Ga2AlP2As [P3m1]; PW91 (remark: doubtful: it includes the strain energy of another functional's geometry); formation energy per atom: -0.46 eV/atom
GePd2Si [P4/mmm, No. 123]; DFT (PBEsol); DOS within ~0.2 eV of E_F: 0.521 states/eV per atom
lithium nitride hydride [I41/a, No. 88], (001) surface, film 12.3 angstroms in thickness; DFT (LDA); E_vac − E_VBM: 2.64 eV
lead metaantimonate [P-31m, No. 162]; DFT (PBEsol); elastic stiffness constant C44: 40.48 GPa; Voigt-Reuss-Hill Poisson ratio ν_VRH: 0.305; speed of sound (longitudinal, polycrystalline): 4.879 km s⁻¹; S-wave velocity of the polycrystalline material: 2.586 km s⁻¹; Debye characteristic temperature from elastic data: 351.3 K
Al5AsP3Sb [P1, No. 1]; DFT (PBE); hole conductivity effective mass (directional harmonic mean): 0.301 mₑ; enthalpy of mixing ΔH_mix from the I-4 end members Al5P4As and Al5Sb4As: 23.40 meV/atom
Sn4AsP3 [Pm-3m]; SevenNet-0 (machine-learned potential); mean atomic volume: 22.4 Å³ per atom
CrFeTe2 [P-3m1]; SevenNet-l3i5 (machine-learned potential); formation energy per atom: -0.02 eV/atom
CuHf2Pt [P4/mmm, No. 123], (110) surface, film 9.4 angstroms in thickness; DFT (PBE); work function Φ: 4.01 eV
gallium(II) selenide [P-6m2, No. 187]; PBE+D3(BJ); lattice parameter along the a axis: 3.776 Å; c-axis lattice parameter: 15.86 Å [experiment: a = 3.755 Å (ε)]
rutile germania, (100) surface, film 8.8 angstroms in thickness; DFT (PBE); E_vac − E_VBM: 8.53 eV
Al3PAs2 [P3m1], (11-20) surface, 9.9 Å film; vdW-DF-cx; E_vac − E_VBM: 5.35 eV
Ge2Si2TiW [C2, No. 5], (100) surface, film 4.2 angstroms in thickness; DFT (r2SCAN); DOS within ~0.2 eV of E_F: 0.548 states/eV per atom
Cd3Se2Te2Zn [Cm, No. 8], (010) surface, film 11.1 angstroms in thickness; Stillinger-Weber (force field); E_surf: 0.66 J m-2
CdZnSSe [Pmc21], (010) surface, 7.0 Å film; DFT (LDA); CBM depth below vacuum: 4.21 eV
cadmium telluride; PBE0@PBE; calculated bandgap: 2.18 eV [experiment: band gap 1.49 eV (300 K)]
In3La4O12Sc [P-1, No. 2]; DFT (PBEsol); enthalpy of mixing ΔH_mix from the Pnma end members LaInO3 and LaScO3: 0.678 meV/atom
GeO4Si [Cmmm, No. 65], point defect Sb_Ge, 1/4 substitution; DFT (r2SCAN); energy of substitution: 3.96 eV
Na3PS4 [I-43m], (001) surface, 6.9 Å film; DFT (PBEsol); E_vac − E_VBM: 5.96 eV
Nb6AlGa [Pm-3], Zn substituting for Ga, 1 in 4; DFT (r2SCAN); DOS within ~0.4 eV of E_F: 1.174 states/eV per atom
Rh2O3 [R-3c]; hybrid DFT (HSE06); calculated smallest direct gap: 2.684 eV [experiment: Rh2O3 (III, Pbca): band gap 1.2 eV]
Ba6GeI4Si [Fdd2, No. 43], (010) surface, film 7.1 angstroms in thickness; DFT (PBE); E_surf: 0.24 J m-2
AlGaN2 [Pca21, No. 29]; HSE06@PBE; calculated smallest direct gap: 4.127 eV
AlBGaInP4 [Cm, No. 8]; DFT (PBEsol); maximum zone-centre vibrational frequency of the computational cell: 669.5 cm-1; enthalpy of mixing ΔH_mix from the Cm end members Ga2AlBP4 and In2AlBP4: 4.869 meV/atom
BiBr12Cs4Nb [R-3m, No. 166]; DFT (r2SCAN); formation energy per atom: -1.62 eV/atom
Cd2TeS [P-4m2]; RPBE; calculated largest spacing between adjacent energy levels near the Fermi level: 0.610 eV; calculated gap between the highest occupied and lowest unoccupied levels: 0.610 eV
CrGeTe3 [R-3, No. 148]; PBE+D3(BJ); net magnetic moment μ: 0.60 μ_B/atom [experiment: saturation moment per atom 0.6 μB (layered van der Waals honeycomb, single crystal, 2 K, isothermal magnetization)]
C5Si4Ta [P3m1, No. 156], neutral point defect C_Si (site 3 of 4), 40-atom supercell; DFT (r2SCAN); average outward relaxation of the first-neighbor shell around the defect: -0.205 Å; maximum host-atom displacement Δr_max: 0.221 Å
AuK5Sb2 [R-3m, No. 166], (10-10) surface, film 6.9 angstroms in thickness; PET-OMat-S (machine-learned potential); E_surf: 0.29 J m-2
B2LiRh [P-6m2, No. 187], point defect C_B, 1/12 substitution; SevenNet-0 (machine-learned potential); energy of substitution: 0.63 eV
BiSbSnTe4 [R3m, No. 160], 2D form, 1L; DFT (r2SCAN) (remark: doubtful); CBM depth below vacuum: 4.18 eV
As5In7P2 [R3m, No. 160], neutral point defect Va_As (site 2 of 5), 42-atom supercell; HSE06+D4 (remark: doubtful); calculated largest spacing between adjacent energy levels near the Fermi level: 0.260 eV; total spin moment per cell: 1 Bohr magnetons
WZ indium(III) arsenide, (10-10) surface, film 7.5 angstroms in thickness; DFT (PBEsol); average nearest-neighbor distance: 2.595 Å; distance between the top and bottom atomic planes of the slab: 5.597 Å; min. internuclear distance: 2.559 Å